First-principles data

formula  symmetry  case  theory  remark  result  lab value
NiAgCu2  P4/mmm  -  MACE-MPA-0 (machine-learned potential)  -  Hill shear modulus 48.00 GPa; isotropic Young's modulus in the Voigt–Reuss–Hill (VRH) scheme 128.1 GPa; C11 169.3 GPa; C12 103.1 GPa; C13 116.9 GPa; C33 149.3 GPa  -
spinel cadmium aluminate  Fd-3m, cubic  uniaxial ε_[001] = +1.6%, ε_⊥ = 0  GGA-PBEsol  -  mean NN distance 1.974 Å; shortest bond length from O to its first coordination sphere 1.949 Å; distance from oxygen to the furthest atom in its first coordination sphere 2.124 Å  -
LuNbO4 (lutetium niobate)  P-4m2, tetragonal  -  SevenNet-l3i5 (machine-learned potential)  -  V/N 11.3 Å3/atom  -
WMoS3Se  Cm, monoclinic  -  PBE+D3(BJ)  -  directionally averaged hole effective mass (harmonic mean) 0.752 m_0  -
beta-GaAlO3  -  uniaxial strain ∥ [010]: +3%  PBE0@PBE  -  calculated E_g 5.44 eV  GaAlO3 (alloy, R-3c): band gap = 6.45 eV (film, XPS energy-loss onset)
SiCO4  C2, monoclinic  -  MACE-MPA-0+D3(BJ) (machine-learned potential)  without LO-TO splitting  ω_max(Γ) 1783 cm^-1  -
HgInGaTe4  Aem2  -  GGA-PBEsol  -  calculated minimum direct energy gap 0.262 eV  -
H2ZrTeO6  R-3, rhombohedral  under 16 GPa pressure  GGA-PBE  -  calculated E_g 2.93 eV  -
TlI (thallium(I) iodide)  Cmcm, orthorhombic  -  LDA  -  E − E(CsCl-type) -21.60 meV per atom  -
CrMnP2  P-3m1, trigonal  -  SCAN  doubtful: it includes the strain energy of another functional's geometry  formation energy per atom -0.41 eV/atom  -
Zr3VO8  Pm-3m  -  GGA-PBEsol  -  lattice parameter along the a axis 4.985 Å; density ρ 6.065 g cm⁻³; mean NN distance 2.126 Å; shortest bond length from V to its first coordination sphere 2.110 Å; distance from vanadium to the furthest atom in its first coordination sphere 2.110 Å  -
SiS2 (silicon disulfide)  P21/c, monoclinic  under biaxial strain of +1.5% in the (100) plane, other dimensions fixed  B3LYP  -  calculated E_g 4.54 eV  -
Mg4WSiO8  P3m1, trigonal  -  r²SCAN  -  formation energy per atom -2.57 eV/atom  -
Mg2GaAl3O8  Cm, monoclinic  -  PBEsol+D3  -  calculated E_g 3.35 eV  -
CoCrCl6  -  2D sheet, uniaxial strain ε_xx = +2%, x ∥ shortest lattice vector  LDA  -  calculated E_g 0.88 eV  -
Ga2PAs  Pmn21  +1% biaxial strain in the (001) plane  r²SCAN  -  lowest zone-center optical phonon frequency (negative if imaginary) 80.21 cm^-1; relative permittivity ε_r (electronic contribution, averaged over directions) 10.48; directionally averaged long-wavelength refractive index 3.237  -
KLaHfTiO6  F-43m, cubic  -  HSE  -  calculated E_g 3.89 eV  -
Ti (titanium)  P6/mmm, hexagonal  -  r²SCAN  -  V/N 17.0 Å3/atom  Ti (P63/mmc): volume = 17.66 Å³/atom (diffraction)
Zr3Al3C5  P63/mmc, hexagonal  -  SevenNet-l3i5 (machine-learned potential)  -  formation energy per atom -0.60 eV/atom  -
Zn5C2Te  P-62m, hexagonal  (0001) in-plane biaxial strain of -1%  GGA-PBE  doubtful: the gap is so narrow that the bands may be crossed or inverted  calculated minimum direct energy gap 0.556 eV  -
TiMoSe4  P2/m  -  rVV10  -  V/N 21.7 Å3/atom  -
Ba3ZrTi2O9  Cmmm, orthorhombic  uniaxial strain ∥ [100]: -1.5%  GGA-PBE  -  V/N 13.6 Å3/atom  -
ordered Ga0.5Al0.5N  P4/mmm, tetragonal  uniaxial strain ∥ [001]: -1%  PET-OMAD-S (machine-learned potential)  -  strain energy E_s 0.739 meV per atom; tension-positive uniaxial stress -2.769 GPa  -
InCu7O4  C2/m, monoclinic  uniaxial ε_[001] = +1%, ε_⊥ = 0  LDA  -  directionally averaged hole effective mass (harmonic mean) 1.516 m_0  -